crystal	symmetry	system	theory	remark	result	experiment
ZrO2	P42/nmc	neutral O interstitial, 24-atom cell, O-rich	DFT (PBE)	doubtful: it includes the strain energy of another functional's geometry	formation energy 1.98 eV	-
ordered ZnSe0.5Te0.5	P3m1, trigonal	-	PW91	-	incompressibility 46 GPa	-
hydrophilite (CaCl2)	-	(010) surface plane, 16.2 Å slab	DFT (PBE)	-	calculated bandgap energy 5.26 eV	bulk CaCl2 (Pnnm): band gap = 10.5 eV (single crystal, XPS and quantum yield)
Sr2CuO4	I4/mmm, tetragonal	N(O) defect (next to 1 Cu), 1 in every 20 substituted	AM05	-	substitutional energy 4.16 eV	-
SnGe2N4	Imma, orthorhombic	C(N) defect (next to 3 Ge and 1 Sn), 6.25% C doping	HSE06+D3(BJ)	-	calculated widest band gap in the vicinity of the Fermi level 0.943 eV; calculated occupied-unoccupied gap 0.000 eV; M_tot per cell 1 Bohr magnetons; highest spin moment of any atom 0.308 Bohr magnetons	-
NaCl-type SnSe	-	(001) surface plane, 6.0 Å slab	DFT (r2SCAN)	-	electron affinity χ 3.33 eV	SnSe (orthorhombic (GeS-type, Pnma)): electron affinity = 4.03 eV ((100) face, photoemission plus optical absorption)
TiSnSe4	Imma, orthorhombic	(110) surface plane, 5.3 Å slab	PET-OMat-S (machine-learned potential)	-	surface energy γ 0.19 J/m2	-
LiAlO2	P41212	-	DFT (PBE)	-	volume per atom 10.8 Å³/atom	volume = 10.43 Å³/atom (345 K, diffraction)
Sc3In4GaBAl3N12	P3, trigonal	V(In)^{×} defect (site 3 of 4), 24-atom simulation cell, with respect to the elemental phases	DFT (PBEsol)	-	formation energy 6.19 eV	-
zinc-blende GaSb	F-43m	S substituting for Sb, 1 in 16	DFT (LDA)	-	calculated occupied-unoccupied gap 0.000 eV	-
Y3InP3N	P4/mmm, tetragonal	-	SCAN	-	density of states N(E) averaged over approximately EF ± 0.4 eV 0.186 states/eV per atom	-
Mg2Zn	C2/c, monoclinic	-	DFT (PBE)	-	ΔHf -0.03 eV atom⁻¹	-
SnGeO4	P21/c	-	DFT (PBEsol)	-	calculated bandgap energy 0.96 eV	-
AlN	F-43m, cubic	-	PET-OMat-S (machine-learned potential)	-	isotropic aggregate VP 10.58 km/s; speed of sound (shear waves, polycrystal) 6.264 km/s; Debye temperature ΘD from the average sound velocity 938.6 K	AlN (P63mc): longitudinal speed of sound = 11 km/s, transverse speed of sound = 6.27 km/s (ceramic, hot pressed, 1% porosity); AlN (hexagonal, P63mc): Debye temperature = 950 K (from elastic constants, from polycrystalline elastic constants)
RuGe	Pm-3m	-	PET-OMAD-S (machine-learned potential)	-	volume per atom 13.5 Å³/atom	-
In2CTe	R3m	(11-20) surface, 4.0 Å film	PBE+D3(BJ)	doubtful: it includes the strain energy of another functional's geometry	surface energy γ 0.56 J/m2	-
MgZn5O6	R3, rhombohedral	Cu(Zn) defect (site 3 of 3), 1 in every 10 substituted	hybrid DFT (HSE06)	-	calculated occupied-unoccupied gap 2.480 eV; M_tot per cell 1 Bohr magnetons; highest spin moment of any atom 0.793 Bohr magnetons	-
MoWSe4	C2/m	sheet, 2 layers	DFT (PBE)	-	electron affinity χ 3.85 eV	-
PtCu	R-3m, rhombohedral	(10-11) surface plane, 4.6 Å slab	DFT (LDA)	-	density of states N(E) averaged over approximately EF ± 0.2 eV 0.794 states/eV per atom	-
GaAlAs2	Cm	neutral Al-on-Ga antisite (site 1 of 2), 32-atom cell	HSE06@PBE	-	calculated widest band gap in the vicinity of the Fermi level 1.727 eV; calculated occupied-unoccupied gap 1.727 eV	-
Hf	P6/mmm	-	DFT (r2SCAN)	-	calculated bandgap energy 0.00 eV	Hf (P63/mmc): band gap = 0 eV (a metal, no gap)
MoN	P6_3/mmc, hexagonal	V(Mo)^{×} defect (site 1 of 2), 32-atom supercell	DFT (r2SCAN)	doubtful: the average over energy may be far from the value at the Fermi level itself, and can even change the other way	density of states N(E) averaged over approximately EF ± 0.4 eV 0.351 states/eV per atom	-
TiSn3O8	R-3	-	DFT (PBE)	-	average electron effective mass 0.27 m_0	-
face-centered cubic Cu	-	(111) surface plane, 12.6 Å slab	MACE-MPA-0 (machine-learned potential)	-	surface energy γ 1.23 J/m2	Cu (Fm-3m): mean surface energy = 1.7 J/m² (solid-vapor)